First-principles data

GFN1-xTB (tight binding) run on monoclinic C3Si5 (space group Cm), under biaxial strain of -2.4% in the (001) plane, other dimensions fixed finished: computed electronic band gap = 0.0 eV
PBE+D3(BJ) run on SiO2 (space group Cmce), +1.5% uniaxial strain along [010], other dimensions held finished: computed direct gap Eg,dir = 6.201 eV [lab value: unstrained SiO2 (P42/mnm): optical gap 8.75 eV (single crystal, 290 K, optical absorption threshold)]